Calculated properties

At the r²SCAN+rVV10 level, CTe2 (carbon ditelluride) in Pa-3, no. 205 (at a pressure of 2 GPa) shows an enthalpy relative to the P42/mnm phase of -15.27 meV atom⁻¹. At the GGA-PBEsol level, AuSbSn in R-3m, no. 166 (same cell size and shape as CuSbSn) shows a reflectance at 589 nm of 72.62 %, an index of refraction at 589 nm of 2.395, an Im(ñ) at 589 nm of 4.844, an index of refraction at 193 nm of 0.827 and an Im(ñ) at 193 nm of 2.100. According to r²SCAN+D3(BJ), C10H4Br2N4S4 in P2_1/c, no. 14 (at a pressure of 3 GPa) has a softest optical mode frequency at q = 0 (negative if unstable) of 41.34 1/cm. In the lab, PbZr0.5Ti0.5O3 (alloy, P4mm) shows a refractive index of 2.54 (film, ellipsometry at 633 nm). At the GGA-PBEsol level, Pb2ZrTiO6 (PZT 50/50) in P4/mmm, no. 123 shows an index of refraction at 193 nm of 2.266, an Im(ñ) at 193 nm of 2.023 and a long-wavelength index of refraction (isotropic average) of 2.759. At the GGA-PBEsol level, HfSi3C4 in Amm2, no. 38 shows an E_f of -0.05 eV/atom. At the HSE03 level, Mo2SSe2Te in P3m1, no. 156 (+1% (0001) biaxial strain) shows a calculated band gap of 0.55 eV. According to vdW-DF-C09, Nb2ReS6 in Cm, no. 8 has an atomic volume of 17.7 Å³/atom. At the HSE06 hybrid DFT level, AuAg2Te2 in C2/m, no. 12 (+2.4% biaxial (010) strain at constant perpendicular cell length) shows a calculated band gap of 0.00 eV. At the SevenNet-l3i5 (machine-learned potential) level, Zr4SnC2Se in P-6m2, no. 187 (-0.75% (0001) biaxial strain) shows an atomic volume of 17.3 Å³/atom. At the MACE-MPA-0 (machine-learned potential) level, Ru7Pt in P-6m2, no. 187 shows a VRH shear modulus G of 183.5 GPa, a modulus of elasticity (Hill average) of 464.3 GPa, an elastic modulus C11 of 627.0 GPa, an elastic modulus C12 of 203.2 GPa, an elastic modulus C13 of 183.7 GPa and an elastic modulus C33 of 578.9 GPa. According to MN12-L, orthorhombic dichromium boride (remark: doubtful: the average over energy may be far from the value at the Fermi level itself, and can even change the other way) has a N(E) within ~0.4 eV of EF of 0.695 states/eV per atom. At the GGA-PBEsol level, LiHg2InSe2S2 in P-4, no. 81 (+2% biaxial (001) strain at constant perpendicular cell length) shows a directionally averaged hole effective mass (harmonic mean) of 0.245 m₀, a strain-induced change in total energy of 5.393 meV atom⁻¹ and a mean in-plane stress σ∥ (positive = tensile) of 1.738 GPa. At the HSE06 hybrid DFT level, Ru2Pt4CoCu in C222, no. 21 shows a N(E) within ~0.2 eV of EF of 0.470 states/eV per atom, a spin polarization near EF of -14.91 % and a largest local spin magnetic moment μ_spin of 2.366 μB. At the GGA-PBEsol level, Mg3Zn4Te7 in Cm, no. 8 shows an atomic volume of 30.2 Å³/atom. According to GGA-PBEsol, Pd5AuBi4 in Immm, no. 71 (under +1.5% shear between [010] and [001]) has a N(E) within ~0.2 eV of EF of 0.453 states/eV per atom, a strain-induced change in total energy of 0.259 meV atom⁻¹ and a shear component of the stress tensor of 0.260 GPa. At the r2SCAN meta-GGA level, Sr2IrRhZn4 in Amm2, no. 38 shows an E_f of -0.38 eV/atom. According to GGA-PBEsol, CoNi2 in C2/m, no. 12 ([010] axis strained by -3%, remaining dimensions unchanged) has a N(E) within ~0.2 eV of EF of 1.031 states/eV per atom, a spin polarization near EF of -70.44 %, a largest local spin magnetic moment μ_spin of 1.629 μB and a σ (uniaxial, tension positive) of -10.76 GPa. Experimentally, SiO2 (P42/mnm) has a volume of 7.75 Å³/atom (diffraction). According to DFT-LDA, stishovite (silica) in P4_2/mnm, no. 136 has an atomic volume of 7.7 Å³/atom. According to r2SCAN meta-GGA, Mo2Ge in P-31m, no. 162 has an atomic volume of 18.6 Å³/atom. According to HSE06 hybrid DFT, Mo3NP in Cmcm has a N(E) within ~0.2 eV of EF of 0.560 states/eV per atom. According to SevenNet-0 (machine-learned potential), Ag2CuF4 in Cmce, no. 64 (+0.5% (001) biaxial strain) (remark: doubtful: it relaxed to a cell whose proportions differ from the given one's by over 8%) has a strain-induced change in total energy of 0.082 meV atom⁻¹ and a mean in-plane stress σ∥ (positive = tensile) of 0.177 GPa. According to AM05, ZrMn2Pd9 in P4/mmm (+2.4% uniaxial strain along [100]) has a total magnetic moment per atom of 0.70 μB per atom. According to CHGNet 0.3.0+D3(BJ) (machine-learned potential), GePBr in P63mc (at 3 GPa) has a softest optical mode frequency at q = 0 (negative if unstable) of 16.97 1/cm. At the rVV10 level, LaPd in Pnma, no. 62 shows a N(E) within ~0.2 eV of EF of 0.756 states/eV per atom. According to rVV10, Ti5SSe9 in P3m1, no. 156 has a softest optical mode frequency at q = 0 (negative if unstable) of 16.72 1/cm. According to HSE06 hybrid DFT, MgHg2Zn2Se5 in I-4m2, no. 119 has an E_f of -0.74 eV/atom. According to GFN1-xTB (tight binding), W4S3Se5 in Pm, no. 6 (+1.6% biaxial (001) strain at constant perpendicular cell length) (remark: doubtful: it relaxed to a cell whose proportions differ from the given one's by over 8%) has a directionally averaged hole effective mass (harmonic mean) of 0.674 m₀, a strain-induced change in total energy of 6.092 meV atom⁻¹ and a mean in-plane stress σ∥ (positive = tensile) of 3.280 GPa. According to MACE-MPA-0 (machine-learned potential), Sr3Ga3Ge2NbO14 in P321, no. 150 (remark: without LO-TO splitting) has a highest phonon wavenumber at q = 0 (without LO–TO splitting) of 757 1/cm. According to GGA-PBEsol, TiV15 in Pm-3m, no. 221 has a N(E) within ~0.4 eV of EF of 1.641 states/eV per atom. In the lab, unstrained FeGe2 (I4/mcm) shows an ordered moment of 1 μB (for Fe, 4.2 K, approximate). At the WC level, CuAl2-type iron digermanide ([001] axis strained by +1.5%, remaining dimensions unchanged) shows a N(E) within ~0.2 eV of EF of 0.499 states/eV per atom, a spin polarization near EF of -13.14 % and a largest local spin magnetic moment μ_spin of 1.318 μB. According to AM05, Ga4AlN2Sb3 in R3m, no. 160 (remark: doubtful: it includes the strain energy of another functional's geometry) has an E_f of 0.14 eV/atom. According to r2SCAN meta-GGA, a sheet of ZrSnSSe3 (+2% uniaxial strain in its plane, at right angles to a shortest lattice vector) has a unit-cell parameter a of 3.756 Å, a b-axis length of 6.840 Å, a mean nearest-neighbour (NN) spacing of 2.577 Å, a separation of the outermost nuclei along the surface normal of 3.138 Å, a shortest Sn nearest-neighbour distance of 2.592 Å and a maximum first-shell bond length around tin of 3.258 Å.